Ca2NiAu3Ga4 in P-4m2, (100) in-plane biaxial strain of +3.6%, no out-of-plane cell relaxation
functional: r2SCAN
remark: doubtful
E_strain: 28.86 meV atom⁻¹

monoclinic gallium telluride
functional: PET-MAD-S 1.6+D3(BJ) (machine-learned potential)
volume per atom: 30.3 A^3/atom
experiment: volume = 29.94 Å³/atom (diffraction)

Ni8AgSn3 in P-6m2
functional: PBEsol
mean density of states in a window of roughly ±0.4 eV centred on EF: 0.755 states/eV per atom

CuPtO3 in R-3
functional: PBEsol+DMFT
largest paramagnetic-state d-shell local moment at long times: 0.925 μB
largest unscreened (instantaneous) d-shell local moment: 0.979 μB

CaPbSeS in P4mm
functional: r2SCAN
calculated minimum vertical band gap: 0.862 eV

La3CuO6 in P2/m
functional: PBEsol
transverse sound velocity vt of the polycrystalline aggregate: 2.877 km/s
θD from elastic constants: 393.4 K

CoPtAs in P4/nmm, lattice parameters set to CoNiAs values
functional: LDA
mean density of states in a window of roughly ±0.2 eV centred on EF: 0.260 states/eV per atom

Fe4Co2PdNi in P4mm, +2% uniaxial deformation along [110], cell otherwise fixed
functional: PBEsol
mean density of states in a window of roughly ±0.2 eV centred on EF: 0.966 states/eV per atom
spin polarization near the Fermi level: -68.93 %
largest atomic spin magnetic moment: 2.853 μB